Simulation summary

Calculations on MoAl (space group P4/mmm) with r2SCAN meta-GGA (remark: without LO-TO splitting) yield an ω$_{max}$(Γ) of 344 cm⁻¹. Calculations on beta-Sn (ε_[100] = -3.6%, uniaxial) with PET-OMat-S (machine-learned potential) (remark: without LO-TO splitting) yield an ω$_{max}$(Γ) of 114 cm⁻¹. Experiment gives unstrained Sn (beta-Sn, body-centred tetragonal, I41/amd) a highest zone-centre phonon of 125.1 cm⁻¹ (300 K, Raman scattering). With DFT (PBEsol), we obtain for BrCsF$_2$ (space group R-3m) (remark: without LO-TO splitting) an ω$_{max}$(Γ) of 454 cm⁻¹. With r2SCAN+D3(BJ), we obtain for SiTe (space group Cmc2$_1$) (biaxial ε$_∥$ = -3%, (010) plane) (remark: without LO-TO splitting) an ω$_{max}$(Γ) of 532 cm⁻¹. With r2SCAN meta-GGA, we obtain for CdP$_3$SbSi$_2$Zn (space group P1) (pressure: 2 GPa) (remark: without LO-TO splitting) an ω$_{max}$(Γ) of 484 cm⁻¹. Calculations on Mg3Cu4S5Se2 (space group R3m) with MACE-MPA-0 (machine-learned potential) (remark: without LO-TO splitting) yield an ω$_{max}$(Γ) of 333 cm⁻¹. With r2SCAN meta-GGA, we obtain for Zn3STe2 (space group P3m1) (remark: without LO-TO splitting) an ω$_{max}$(Γ) of 301 cm⁻¹. Calculations on Ga2S2Te (space group Cc) (-1.5% uniaxial strain along [100]) with r2SCAN meta-GGA (remark: without LO-TO splitting) yield an ω$_{max}$(Γ) of 389 cm⁻¹. Calculations on rhombohedral CuLaO$_3$ (ε_[11-20] = +2.4%, uniaxial) with r2SCAN meta-GGA (remark: without LO-TO splitting) yield an ω$_{max}$(Γ) of 590 cm⁻¹. With r2SCAN meta-GGA, we obtain for CdIn2SiN4 (space group I-42m) (at 10 GPa) (remark: without LO-TO splitting) an ω$_{max}$(Γ) of 842 cm⁻¹. Calculations on Al$_3$InP$_3$Sb (space group Amm2) with PET-OMat-S (machine-learned potential) (remark: without LO-TO splitting) yield an ω$_{max}$(Γ) of 389 cm⁻¹. With DFT (PBEsol), we obtain for F$_6$GeLiNa (space group P312) (remark: without LO-TO splitting) an ω$_{max}$(Γ) of 588 cm⁻¹.